formula; space group; case; measured; method; V/N [Å³ per atom]
TaW4GeSi9; I4mm; -1% biaxial strain in the (001) plane; -; PET-OMAD-S (machine-learned potential); 13.5
indium monosulfide (InS); No. 194; -; InS (Pnnm): volume 23.29 Å³/atom (diffraction); r2SCAN; 22.5
ordered Si0.5Sn0.5; No. 69; -; -; PET-MAD-S 1.6 (machine-learned potential); 28.6
CuNi2Co; No. 160; -; -; PET-OMat-S (machine-learned potential); 11.0